Computed values

[r2SCAN0] galena (lead sulfide) (space group Fm-3m, No. 225), +1% (111) biaxial strain: cell volume per atom = 26.7 Å³ per atom [lab value: unstrained PbS (Fm-3m): volume = 25.86 Å³/atom (120 K, diffraction)]
[PET-OMat-S+D3(BJ) (machine-learned potential)] K2O (space group Pnma): cell volume per atom = 19.8 Å³ per atom [lab value: K2O (Fm-3m): volume = 22.22 Å³/atom (diffraction)]
[HSE06+D3(BJ)] Sn2PtS3Se3 (space group P3m1, No. 156), +1.2% axial strain in the [0001] direction: calculated lowest direct bandgap = 1.973 eV, E(ε) − E(0) = 0.238 meV per atom, applied uniaxial stress (σ > 0 for tension) = 0.366 GPa
[DFT (r2SCAN)] Ba2ScAsS6 (space group Fm-3m, No. 225): formation energy = -1.42 eV atom⁻¹
[DFT-PBEsol] Cs3RbN6Cl2 (space group P4, No. 75): calculated lowest direct bandgap = 4.071 eV
[DFT (r2SCAN)] Sc2S2Se (space group Immm): formation energy = -2.12 eV atom⁻¹
[DFT-PBEsol] RbSrTlCl6 (space group P312, No. 149): C33 = 10.44 GPa, C44 = 5.60 GPa, ν (Hill average) = 0.337, polycrystalline longitudinal sound velocity = 2.392 km/s, polycrystalline transverse sound velocity = 1.185 km/s, Debye temperature derived from elastic moduli = 121.6 K
[DFT-PBEsol] wurtzite zinc sulfide (space group P63mc, No. 186), under +4.5% shear between [0001] and [11-20] (remark: without LO-TO splitting): highest-frequency Γ mode without LO–TO splitting = 337 1/cm [lab value: unstrained ZnS (F-43m): highest zone-centre phonon = 276.9 cm⁻¹ (inelastic neutron scattering at room temperature)]
[DFT-PBEsol] CoCu5 (space group P4/mmm): C13 = 150.4 GPa, C33 = 225.0 GPa, C44 = 96.87 GPa, largest atomic spin magnetic moment = 1.641 μ_B, ν (Hill average) = 0.339, polycrystalline longitudinal sound velocity = 5.312 km/s
[DFT (r2SCAN)] NiCuAl (space group Cmcm, No. 63), -1.2% (010) biaxial strain: calculated band gap = 0.00 eV
[DFT (LDA)] Zr4InN2S (space group P-6m2, No. 187): mean density of states in a window of roughly ±0.2 eV centred on EF = 0.379 states/eV per atom
[DFT (LDA)] K2TlCl3 (space group Immm, No. 71): softest optical mode frequency at q = 0 (negative if unstable) = 48.41 1/cm